[PBE] MgO(110), film thickness 9.0 Å: EA = 2.64 eV [expt.: MgO (Fm-3m): electron affinity 1 eV]
[LDA] ordered MgS0.25Se0.75(11-20) (P-6m2, no. 187), film thickness 6.7 Å: EA = 3.57 eV
[r2SCAN] geikielite (MgTiO3) (R-3), (0001) surface, 18.5 Å film: EA = 1.99 eV
[PBE+D3(BJ)] ordered GaSe0.5S0.5 (P3m1, no. 156), two-dimensional (2D) nanosheet, 4-layer slab (remark: doubtful): EA = 4.76 eV
[r2SCAN+D3(BJ)] In5GaSe6 (Cm, no. 8), two-dimensional (2D) nanosheet, 1 ML (remark: doubtful): EA = 4.14 eV
[PBEsol] ordered MoSe0.5S1.5, two-dimensional (2D) nanosheet: EA = 4.01 eV
[WC] InGaO3(0001) (R-3, no. 148), film thickness 14.3 Å: EA = 4.64 eV
[HSE06@PBE] TeSe(100) (C2, no. 5), film thickness 22.3 Å: EA = 4.65 eV
[PBE] Au2O3 (Fdd2), (010) surface, 12.8 Å film: EA = 6.29 eV
[HSE06@PBE] monoclinic InSe, two-dimensional (2D) nanosheet, 1 ML: EA = 3.44 eV [expt.: InSe (layered, R3m): electron affinity 4.45 eV (few layers)]
[PBEsol] TaVO5 (Pmn21), (100) surface, 9.4 Å film: EA = 5.15 eV
[PBEsol] 4H-SiC(10-10), 5.4 Å slab, dangling bonds saturated with H: EA = 2.04 eV
[PBE0@PBE] InGaAlN3(001) (P2_1, no. 4), film thickness 9.8 Å: EA = 3.82 eV
[PBEsol] Hg3Zn2CdS3Se3(10-10) (P31m, no. 157), film thickness 12.4 Å: EA = 4.70 eV
[PBE+D3] SiSn (Imm2), (010) surface, 4.2 Å film, hydrogen-capped: EA = 3.58 eV
[PBEsol] ordered Ge0.5Si0.5O2(110) (I4_1md, no. 109), film thickness 4.3 Å: EA = 5.52 eV
[r2SCAN] BN, Si_{B} center in a sheet, 25% Si substitution (remark: doubtful): EA = 3.26 eV
[PBEsol] rock-salt PbSe(001) (Fm-3m, no. 225), film thickness 15.3 Å: EA = 3.86 eV [expt.: PbSe (Fm-3m): electron affinity 4.2 eV]
[r2SCAN] Ga2NP(11-20) (P3m1, no. 156), film thickness 7.0 Å: EA = 4.08 eV
[r2SCAN] CdZn2Se3 (P63mc), (10-10) surface, 7.1 Å film: EA = 3.89 eV
[revPBE+D3(BJ)] wurtzite CdTe (P63mc), (11-20) surface, 9.3 Å film: EA = 3.26 eV [expt.: CdTe (cubic, F-43m): electron affinity 4.28 eV]
[SCAN] Al2GeSiO7 (Cm), (010) surface, 3.9 Å film: EA = 4.25 eV
[PBE+D3(BJ)] Sb2Se2Te (R3m, no. 160), two-dimensional (2D) nanosheet, 1 ML (remark: doubtful): EA = 4.68 eV
[PBEsol] Al3PAsSb (Cm), (010) surface, 8.2 Å film: EA = 4.35 eV